Computed values

1. lead zirconate titanate 50/50 (Pb2ZrTiO6) in P4/mmm: PBEsol formation energy per atom -2.41 eV/atom
2. WSSe, sheet, -0.8% biaxial strain in its plane: r2SCAN E(ε) − E(0) 2.220 meV per atom, mean normal membrane stress (tension positive) -1.419 N/m
3. BiIr2NbS8 in Pmn21, +1% biaxial strain in the (001) plane: PET-MAD-S 1.6+D3(BJ) (machine-learned potential) volume 20.7 Å^3/atom
4. BaSrRu2O6 (barium strontium ruthenium oxide) in Amm2, (010) biaxial strain, ε = -0.5%: PBEsol D(E) averaged from about 0.2 eV below to about 0.2 eV above EF 0.592 states/eV per atom, E(ε) − E(0) 0.854 meV per atom, mean biaxial stress (tension positive) -1.946 GPa
5. TiO2 in P6222, +1% biaxial strain in the (10-10) plane: B3LYP calculated direct band gap 5.137 eV [measured: unstrained TiO2 (anatase, I41/amd): smallest direct gap = 3.5 eV]
6. InBAl2Sb4 in Pm: LDA G_Hill 31.72 GPa, Hill-averaged Young's modulus 81.04 GPa
7. lithium metaaluminate (LiAlO2) in R-3m: SevenNet-0 (machine-learned potential) (remark: doubtful: the cell is unstable against strain in DFT) elastic stiffness coefficient c11 296.7 GPa, elastic stiffness coefficient c12 85.89 GPa, elastic stiffness coefficient c13 29.41 GPa, elastic stiffness coefficient c33 350.1 GPa, elastic stiffness coefficient c44 -29.12 GPa
8. NaCl-type tin monotelluride: PBE G_Hill 28.18 GPa, Hill-averaged Young's modulus 68.76 GPa, elastic stiffness coefficient c11 117.0 GPa, elastic stiffness coefficient c12 2.92 GPa, elastic stiffness coefficient c44 16.83 GPa, VRH Poisson's ratio 0.220 [measured: shear modulus = 20.8 GPa (isotropic average of measured elastic constants), Young's modulus = 51.2 GPa (ultrasonic pulse echo), C11 = 112.5 GPa (298 K), C12 = 7.5 GPa (298 K), C44 = 9.7 GPa (single crystal), Poisson's ratio = 0.267 (isotropic average of measured elastic constants)]